First-principles data

[r2SCAN] CuSi₂P₃ (Cc, monoclinic): density = 3.30 g/cm³, energy above competing phases = -99 meV/atom, cohesive energy = 4.18 eV/atom
[PET-MAD, by classical dynamics] PbZrO₄ (P2/c, monoclinic), temperature: 1600: mean linear thermal expansion from 300 K to 1600 K in dynamics under a universal potential = 5.0 10⁻⁶/K
[r2SCAN] nickel dicyanamide (P4₂/mnm, tetragonal): largest atomic moment = 1.66 μB, magnetisation = 0.14 T, lead of parallel spins over the best other order = 3 meV per magnetic atom; vs measured: NiC4N6 (Pnnm): ordered moment 2.21 μB (for Ni, neutron powder diffraction)
[the study of a defect in HSE06 (with r²SCAN's lattice and size correction)] Sr₂TaO₄Cl (Pbcm, orthorhombic), lanthanum-on-strontium substitution: La's donor level below the conduction-band bottom, by HSE06 = 0.81 eV, defect's acceptor level by HSE06, above the valence-band top = 5.33 eV, defect's deepest level by HSE06, from the nearer band edge = 0.81 eV
[r2SCAN] La2Th2Ge3 (I213): shear modulus = 31 GPa, Young's modulus = 82 GPa
[HSEsol] TlAu8In7Se16 (P-4): formation energy = -0.40 eV per atom
[HSE06] NaSnP (P3m1, trigonal): theoretical least direct gap = 1.92 eV
[r2SCAN] RbAg2VSe3S (P1): density = 4.22 g/cm³, energy above competing phases = 13 meV/atom, cohesive energy = 3.45 eV/atom